1. AlB2-type NbB2 (space group P6/mmm): r2SCAN (remark: without LO-TO splitting) highest zone-center phonon frequency 796 cm-1
2. magnesite (MgCO<sub>3</sub>), P = 6 GPa: PBEsol (remark: without LO-TO splitting) highest zone-center phonon frequency 1476 cm-1; vs experimental value: MgCO3 (R-3c) at ambient pressure: highest zone-centre phonon = 1446 cm⁻¹ (single crystal, Raman)
3. CsCl-type RuSi (space group Pm-3m), [110] axis strained uniaxially by -0.75%: PET-OMAD-S (machine-learned potential) (remark: without LO-TO splitting) highest zone-center phonon frequency 256 cm-1
4. C11b HfPd<sub>2</sub>: PBEsol (remark: without LO-TO splitting) highest zone-center phonon frequency 193 cm-1
5. antifluorite Mg<sub>2</sub>Ge, P = 3 GPa: PBEsol (remark: without LO-TO splitting) highest zone-center phonon frequency 271 cm-1
6. orthorhombic ordered PdGe<sub>0.5</sub>Si<sub>0.5</sub> (space group Pmm2): PBEsol (remark: without LO-TO splitting) highest zone-center phonon frequency 306 cm-1
7. cubic Mo<sub>3</sub>Ag (space group Pm-3m): PBEsol (remark: without LO-TO splitting) highest zone-center phonon frequency 236 cm-1
8. gamma-TiAl (space group P4/mmm), (001)-plane biaxial strain: +3%, cell clamped out of plane: PET-OMAD-S (machine-learned potential) (remark: without LO-TO splitting) highest zone-center phonon frequency 278 cm-1
9. hcp Mg: PBE (remark: without LO-TO splitting) highest zone-center phonon frequency 263 cm-1; vs experimental value: highest zone-centre phonon = 241 cm⁻¹ (hcp, 290 K, Γ3+ mode, from force-constant fit to measured phonon data)
10. L12 ScPt3 (space group Pm-3m): r2SCAN (remark: without LO-TO splitting) highest zone-center phonon frequency 227 cm-1
11. ZnO (space group F-43m), +1.5% biaxial strain in the (111) plane: PBEsol (remark: without LO-TO splitting) highest zone-center phonon frequency 372 cm-1; vs experimental value: ZnO (P63mc): highest zone-centre phonon = 552 cm⁻¹ (the silent B1 mode, at 10 K, by inelastic neutron scattering, on a single crystal)
12. B2 CoAl: PBE (remark: without LO-TO splitting) highest zone-center phonon frequency 334 cm-1
13. rock-salt CsCl (space group Fm-3m): PBEsol (remark: without LO-TO splitting) highest zone-center phonon frequency 98 cm-1; vs experimental value: CsCl (Pm-3m): highest zone-centre phonon = 101 cm⁻¹ (film, far-infrared transmission)
14. rhombohedral ordered Mg<sub>0.5</sub>Zn<sub>0.5</sub>O (space group R-3m), [1-100] axis strained uniaxially by -1.6%: PET-OMAD-S (machine-learned potential) (remark: without LO-TO splitting) highest zone-center phonon frequency 539 cm-1
15. cubic Ni<sub>3</sub>Si (space group Pm-3m), [111] axis strained uniaxially by -1.6%: GFN1-xTB (tight binding) (remark: without LO-TO splitting) highest zone-center phonon frequency 163 cm-1
16. trigonal HfWC (space group P3m1): PBEsol (remark: without LO-TO splitting) highest zone-center phonon frequency 655 cm-1
17. wurtzite InN (space group P6<sub>3</sub>mc): PET-OMAD-S (machine-learned potential) (remark: without LO-TO splitting) highest zone-center phonon frequency 554 cm-1; vs experimental value: InN (F-43m): highest zone-centre phonon = 457 cm⁻¹ (film, Raman scattering)
18. tetragonal LuBi<sub>2</sub>O<sub>4</sub>Br (space group P4/mmm): PET-OMAD-S (machine-learned potential) (remark: without LO-TO splitting) highest zone-center phonon frequency 496 cm-1
19. alpha-Sn (space group Fd-3m), (001)-plane biaxial strain: +1%, cell clamped out of plane: r2SCAN (remark: without LO-TO splitting) highest zone-center phonon frequency 184 cm-1; vs experimental value: Sn (diamond cubic (alpha-Sn), Fd-3m): highest zone-centre phonon = 198 cm⁻¹ (film, 300 K, Raman spectroscopy)
20. half-Heusler TaFeSb (space group F-43m): r2SCAN (remark: without LO-TO splitting) highest zone-center phonon frequency 274 cm-1
21. trigonal ordered Cd<sub>0.5</sub>Mg<sub>0.5</sub>S<sub>0.5</sub>Se<sub>0.5</sub> (space group P3m1): PET-OMAD-S (machine-learned potential) (remark: without LO-TO splitting) highest zone-center phonon frequency 325 cm-1
22. rhombohedral GaBAsSb (space group R3m), +1.6% equibiaxial strain in (0001): MACE-MPA-0 (machine-learned potential) (remark: without LO-TO splitting) highest zone-center phonon frequency 392 cm-1
23. hcp Ag (space group P63/mmc), at 3 GPa: EAM (force field) (remark: without LO-TO splitting) highest zone-center phonon frequency 185 cm-1
24. cubic Mg<sub>2</sub>Si, [111] axis strained uniaxially by +2.4%: PBEsol (remark: without LO-TO splitting) highest zone-center phonon frequency 284 cm-1; vs experimental value: unstrained Mg2Si (Fm-3m): highest zone-centre phonon = 266.9 cm⁻¹ (300 K, infrared-active TO mode)
25. half-Heusler MgCuBi: PET-OMAD-S (machine-learned potential) (remark: without LO-TO splitting) highest zone-center phonon frequency 193 cm-1
26. rock-salt HfC (space group Fm-3m), P = 8 GPa: PBEsol (remark: without LO-TO splitting) highest zone-center phonon frequency 481 cm-1
27. hcp Sc (space group P6<sub>3</sub>/mmc): PBEsol (remark: without LO-TO splitting) highest zone-center phonon frequency 235 cm-1; vs experimental value: highest zone-centre phonon = 230.5 cm⁻¹ (inelastic neutron scattering)
28. cubic Li<sub>2</sub>O (space group Fm-3m), -2% equibiaxial strain in (001): PBEsol (remark: without LO-TO splitting) highest zone-center phonon frequency 571 cm-1; vs experimental value: unstrained Li2O (antifluorite, Fm-3m): highest zone-centre phonon = 520 cm⁻¹ (powder, Raman spectroscopy)
29. tetragonal ordered W<sub>0.25</sub>Mo<sub>0.75</sub> (space group P4/mmm): PBEsol (remark: without LO-TO splitting) highest zone-center phonon frequency 252 cm-1
30. trigonal Y<sub>2</sub>InN<sub>3</sub> (space group P-3m1): PBE (remark: without LO-TO splitting) highest zone-center phonon frequency 548 cm-1
31. HfNbN2 (space group P-6m2): PBEsol (remark: without LO-TO splitting) highest zone-center phonon frequency 606 cm-1
32. Heusler LuNi2Sn (space group Fm-3m): PBEsol (remark: without LO-TO splitting) highest zone-center phonon frequency 173 cm-1